Computed values

At the DFT (PBEsol) level, Ag substituting for Cu in LaYAuCuO4 (P-6m2) (1 in 6) shows a calculated maximum gap around the Fermi energy of 2.337 eV and a calculated HOMO-LUMO gap of 2.337 eV. According to B3LYP, CdBe4S3Se2 (R3m) has a calculated maximum gap around the Fermi energy of 3.595 eV and a calculated HOMO-LUMO gap of 3.595 eV. At the DFT (PBE) level, silicon incorporated on the gallium sublattice (SiGa) in AlAs3Ga2 (I-4m2) (1/10 substitution) shows a calculated maximum gap around the Fermi energy of 0.546 eV and a calculated HOMO-LUMO gap of 0.000 eV. According to HSE06@PBE, SbAsF6 (Pm) has a calculated maximum gap around the Fermi energy of 5.932 eV and a calculated HOMO-LUMO gap of 5.932 eV. At the DFT-LDA level, neutral cadmium on the lead site (CdPb) (site 1 of 4) in CdPb4STe4 (Cm) (30 atoms per supercell) shows a calculated maximum gap around the Fermi energy of 0.381 eV and a calculated HOMO-LUMO gap of 0.381 eV. At the GFN1-xTB (tight binding) level, aluminum incorporated on the silicon sublattice (AlSi) (next to 3 Ge and 1 Si) in ordered Ge0.4Si0.6 (P-1) (1/18 substitution) shows a calculated maximum gap around the Fermi energy of 0.234 eV and a calculated HOMO-LUMO gap of 0.000 eV. At the HSE06@PBE level, a neutral sulfur vacancy (VS) (next to 6 Mg) in ordered Mg0.8Zn0.2S (C2/m) (30 atoms per supercell) shows a calculated maximum gap around the Fermi energy of 1.494 eV and a calculated HOMO-LUMO gap of 1.125 eV. According to HSE06@PBE, a neutral aluminum vacancy (VAl) (site 4 of 4) in Al2GaN3 (Cm) (36 atoms per supercell) has a calculated maximum gap around the Fermi energy of 2.316 eV, a calculated HOMO-LUMO gap of 0.650 eV, a net μ_spin per cell of 3 Bohr magnetons and a highest spin magnetic moment among all atomic sites of 0.247 Bohr magnetons. When Al2GaN3 (alloy, P63mc) is measured, the band gap is 4.87 eV (film, optical transmittance and reflectance). According to DFT (PBE), GaN3ScY (P3m1) has a calculated maximum gap around the Fermi energy of 0.695 eV and a calculated HOMO-LUMO gap of 0.695 eV. At the r2SCAN meta-GGA level, a neutral lithium vacancy (VLi) (site 1 of 4) in Li4Mn3Nb3O16Te2 (Cm) (28 atoms per supercell) (remark: not the ground state) shows a calculated maximum gap around the Fermi energy of 0.793 eV and a calculated HOMO-LUMO gap of 0.793 eV. According to DFT-LDA, YSc2InN4 (I4/mmm) has a calculated maximum gap around the Fermi energy of 0.559 eV and a calculated HOMO-LUMO gap of 0.559 eV. At the r2SCAN meta-GGA level, niobium incorporated on the tin sublattice (NbSn) in ilmenite-type manganese metastannate (R-3) (1/8 substitution) shows a calculated maximum gap around the Fermi energy of 1.032 eV and a calculated HOMO-LUMO gap of 0.000 eV. According to HSE06 hybrid DFT, potassium tetrabromoplatinate(II) (K2PtBr4) (P4/mmm) (biaxially strained by +2.4% in the ordered crystal's own (001) plane) has a calculated maximum gap around the Fermi energy of 2.832 eV and a calculated HOMO-LUMO gap of 2.832 eV. At the DFT (PBEsol) level, anti-Ruddlesden-Popper Ca4Sb2O (I4/mmm) shows a calculated maximum gap around the Fermi energy of 0.802 eV and a calculated HOMO-LUMO gap of 0.802 eV. At the r2SCAN+D3(BJ) level, tin carbide (SnC) (P63mc) shows a calculated maximum gap around the Fermi energy of 1.036 eV and a calculated HOMO-LUMO gap of 1.036 eV. According to DFT (PBE), boron incorporated on the carbon sublattice (BC) (site 1 of 6) in C6Si5Sn (P3m1) (1/18 substitution) has a calculated maximum gap around the Fermi energy of 0.764 eV and a calculated HOMO-LUMO gap of 0.000 eV. According to SCAN, ordered Si0.5Ge0.5 (Cm) has a calculated maximum gap around the Fermi energy of 0.528 eV and a calculated HOMO-LUMO gap of 0.528 eV. In experiments on Si0.5Ge0.5 (alloy, amorphous), the optical gap is 1.45 eV (film, hydrogenated a-Si,Ge:H, about 50 at.% Ge, glow discharge, Tauc plot). According to HSE06 hybrid DFT, a 2D slab of magnesium iodide (MgI2) has a calculated maximum gap around the Fermi energy of 4.615 eV and a calculated HOMO-LUMO gap of 4.615 eV. According to LAK, HfO8TiZr2 (Fmm2) has a calculated maximum gap around the Fermi energy of 3.964 eV and a calculated HOMO-LUMO gap of 3.964 eV. According to SCAN, a neutral H interstitial in Se (P3121) (27-atom cell) has a calculated maximum gap around the Fermi energy of 0.363 eV and a calculated HOMO-LUMO gap of 0.000 eV. When undoped Se (P3121) is measured, the band gap is 1.8 eV (0 K). At the LDA (VWN) level, silicon incorporated on the nitrogen sublattice (SiN) (site 2 of 2) in AlN3Sc2 (Immm) (biaxially strained by -1.5% in the (001) plane ({110} in cubic notation), 16.7% replaced by silicon) shows a calculated maximum gap around the Fermi energy of 0.433 eV and a calculated HOMO-LUMO gap of 0.000 eV. According to PBE+D3, antimony incorporated on the tellurium sublattice (SbTe) in Ag2Mg3Te4 (P-43m) (1/16 substitution) has a calculated maximum gap around the Fermi energy of 0.907 eV and a calculated HOMO-LUMO gap of 0.000 eV. At the DFT (PBEsol) level, the neutral hydrogen interstitial (H_i) in cadmium diarsenide (CdAs2) (I4122) (24 atoms per supercell) shows a calculated maximum gap around the Fermi energy of 0.312 eV and a calculated HOMO-LUMO gap of 0.000 eV. In the lab, undoped CdAs2 (tetragonal, I4122) shows a band gap of 1.0 eV. At the revTPSS level, ordered Ge0.5Si0.5O2 (C2) shows a calculated maximum gap around the Fermi energy of 4.099 eV and a calculated HOMO-LUMO gap of 4.099 eV.